PbK<sub>2</sub>GeBr<sub>6</sub> [R3], at 1.5 GPa
functional: PBEsol+D3
calculated E<sub>gap</sub>: 1.66 eV

Ag2CdZrS4 [I-42m], -1.5% biaxial strain in the (100) plane
functional: DFT (PBEsol)
remark: without LO-TO splitting
highest phonon wavenumber at q = 0 (without LO–TO splitting): 358 cm⁻¹

TiSrF<sub>6</sub> [R-3m]
functional: PBEsol+U
K<sub>0</sub>: 63 GPa

HgBr [I4/mmm]
functional: r²SCAN+D3(BJ)
volume: 30.4 Å³ per atom
observed: volume = 30.00 Å³/atom (diffraction)

La2RhC [Immm]
functional: MACE-MPA-0 (machine-learned potential)
remark: without LO-TO splitting
highest phonon wavenumber at q = 0 (without LO–TO splitting): 633 cm⁻¹

ordered In<sub>0.5</sub>Ga<sub>0.5</sub>BiS [Cm], applied [001]–[010] shear of +2.25%
functional: BEEF-vdW
energy relative to the unstrained structure: 0.728 meV atom⁻¹
shear stress: 0.325 GPa

Ga<sub>2</sub>NiCuCa [I-4m2]
functional: HSE06 hybrid DFT
D(E) averaged from about 0.2 eV below to about 0.2 eV above E<sub>F</sub>: 0.379 states/eV per atom

Mg2CdHgZn2Te6 [P2], +1.2% biaxial strain in the (001) plane
functional: r2SCAN meta-GGA
volume: 29.5 Å³ per atom

BiLuSr<sub>2</sub>O<sub>6</sub> [C2/m]
functional: r²SCAN+D3(BJ)-ATM
⟨ε<sub>∞</sub>⟩: 4.362
zero-frequency electronic refractive index (directional average): 2.088

IrAuS<sub>2</sub> [R-3m]
functional: PET-OMat-S (machine-learned potential)
K<sub>0</sub>: 113 GPa

CuGeAs<sub>2</sub> [I-42d]
functional: SevenNet-0 (machine-learned potential)
volume: 22.4 Å³ per atom

Pt<sub>2</sub>LaMgP<sub>2</sub> [P-3m1]
functional: HSEsol
elastic stiffness c33: 129.8 GPa
elastic stiffness c44: 25.73 GPa
polycrystalline Poisson's ratio ν (Hill average): 0.366
longitudinal sound speed in the polycrystalline material: 4.248 km/s
v<sub>t</sub> (polycrystal): 1.952 km/s
Debye temperature Θ<sub>D</sub> from the average sound velocity: 248.8 K

Pd<sub>5</sub>Ti<sub>3</sub> [P4/mmm], under biaxial strain of +1.6% in the (110) plane
functional: DFT (PBEsol)
D(E) averaged from about 0.2 eV below to about 0.2 eV above E<sub>F</sub>: 0.709 states/eV per atom
energy relative to the unstrained structure: 7.793 meV atom⁻¹
average in-plane stress (tensile positive): 4.916 GPa

ordered HfSn<sub>0.5</sub>Ge<sub>0.5</sub>O<sub>4</sub> [C222]
functional: GW (G0W0 from PBEsol)
calculated minimum direct energy gap: 4.904 eV

HfGeO<sub>4</sub> [Cmmm]
functional: rMS-RPBEl
calculated minimum direct energy gap: 1.855 eV

In<sub>2</sub>Co<sub>3</sub>Ge [Cmmm]
functional: DFT (PBEsol)
K<sub>0</sub>: 153 GPa